First-principles data

orthorhombic ordered Sn0.75Si0.25O2 in Pmmm, (010) plane strained biaxially by +1% by PET-OMat-S (machine-learned potential) → volume 11.7 Å³ per atom
L12-ordered Fe3Pt, (001) plane strained biaxially by +2% by DFT (r2SCAN) → volume 12.9 Å³ per atom [experiment: unstrained Fe3Pt (Pm-3m): volume 12.97 Å³/atom (diffraction)]
tetragonal Ba1 Ge1 O2 S1 in P4/mmm, under an applied pressure of 10 GPa by DFT-PBE → volume 14.9 Å³ per atom
2H-WSe2 by r2SCAN+rVV10 → volume 20.7 Å³ per atom [experiment: volume 20.26 Å³/atom (diffraction)]
orthorhombic ordered Sn0.125Si0.375Ge0.5 in Pmm2, (001) plane strained biaxially by +2% by DFT (LDA) → volume 23.2 Å³ per atom
cubic K3 N12 W4 in Im-3m, under an applied pressure of 8 GPa by DFT-PBEsol → volume 12.8 Å³ per atom
orthorhombic ordered Cd0.5Zn0.5Te in Pmn2_1, (001) plane strained biaxially by +2% by PBE+D3 → volume 31.9 Å³ per atom
rhombohedral Co2 Fe3 Pd2 in R3m, under uniaxial strain of -1.2% in the [0001] direction by SevenNet-0 (machine-learned potential) → volume 13.2 Å³ per atom
hexagonal Ge1 Pd1 W1 in P-62m by DFT-PBE → volume 15.4 Å³ per atom
PbZrO3 in Amm2 by MACE-MPA-0 (machine-learned potential) → volume 15.3 Å³ per atom [experiment: volume 14.36 Å³/atom (diffraction)]
reidite (ZrSiO4) in I4_1/a, (001) plane strained biaxially by +0.5% by DFT-PBE → volume 10.1 Å³ per atom [experiment: unstrained ZrSiO4 (I41/a): volume 10.09 Å³/atom (diffraction)]
Cs2SnBr6 in Fm-3m by r2SCAN+SOC → volume 36.8 Å³ per atom
TiSi2C3 in Cmc21 by DFT-PBEsol → volume 11.1 Å³ per atom
tetragonal ordered CdS0.5Se0.5 in P4/mmm by DFT (LDA) → volume 20.5 Å³ per atom
tetragonal ordered InP0.5Sb0.5 in P-4m2 by DFT (LDA) → volume 29.0 Å³ per atom
hexagonal ordered W0.125Mo0.875N in P-6m2 by DFT-PBE → volume 10.1 Å³ per atom
NiAs-type FeTe by rev-vdW-DF2 → volume 18.0 Å³ per atom [experiment: volume 17.67 Å³/atom (diffraction)]
hexagonal As2 C1 Ca3 V1 in P-6m2 by DFT-PBEsol → volume 21.5 Å³ per atom
hexagonal Co1 Rh1 in P-6m2, (0001) plane strained biaxially by +1% by PET-OMat-S (machine-learned potential) → volume 12.9 Å³ per atom
tetragonal Ru1 Sn2 in I4/mcm, under an applied pressure of 15 GPa by PET-MAD-S 1.6 (machine-learned potential) → volume 17.6 Å³ per atom [experiment: Ru1 Sn2 (I4/mcm) at ambient pressure: volume 19.37 Å³/atom (diffraction)]
Y2Si3N4O3 melilite by DFT-PBE → volume 12.0 Å³ per atom
arsenopyrite FeAsS by DFT (LDA) → volume 13.6 Å³ per atom [experiment: volume 14.62 Å³/atom (diffraction)]
α-La2S3, (001) plane strained biaxially by +1% by DFT-PBE → volume 25.6 Å³ per atom [experiment: unstrained La2S3 (Pnma): volume 25.78 Å³/atom (diffraction)]
orthorhombic Fe1 Ni1 Pd1 Rh1 in Pmmm by DFT-PBE → volume 13.3 Å³ per atom
orthorhombic Al2 In3 P2 Sb3 in Imm2 by DFT (LDA) → volume 28.1 Å³ per atom
orthorhombic Nb1 O2 in Pbcn by DFT-PBEsol → volume 11.6 Å³ per atom [experiment: Nb1 O2 (I41/a): volume 11.69 Å³/atom (diffraction)]
trigonal ordered GaP0.5As0.5 in P3m1 by CHGNet 0.3.0 (machine-learned potential) → volume 22.1 Å³ per atom
cubic Ni in Fm-3m by PET-OMat-S (machine-learned potential) → volume 10.8 Å³ per atom [experiment: volume 10.94 Å³/atom (293 K, diffraction)]
tetragonal Hf1 O5 W1 in I4mm by DFT-PBE → volume 19.2 Å³ per atom
cubic Au3 Ga1 in Pm-3m by SCAN → volume 16.7 Å³ per atom
6H-ZnS, initial space group P63mc, form 2 by DFT-PBEsol → volume 19.0 Å³ per atom [experiment: ZnS (8-layer polytype, P63mc): volume 19.71 Å³/atom (diffraction)]
rhombohedral Fe1 La2 Mn1 O6 in R-3, under uniaxial strain of -1% in the [0001] direction by DFT-PBEsol (remark: not the ground state) → volume 11.6 Å³ per atom